First-principles data

Within HSE06, CaMnRuSi2 (#119) (spins parallel) is found to have a computed band gap E_g of 0.00 eV.
Within r²SCAN, MoP2 (C2/m) (+1.2% uniaxial strain along [001]) is found to have a computed band gap E_g of 0.00 eV. When unstrained MoP2 (orthorhombic Cmc21) is measured, the band gap is 0 eV (metallic, no gap).
Within r²SCAN, WGe2 (#139) (+2.4% biaxial strain in the (001) plane) is found to have a computed band gap E_g of 0.00 eV.
Within HSE06, CrV3C2N2 (#187) is found to have a computed band gap E_g of 0.00 eV.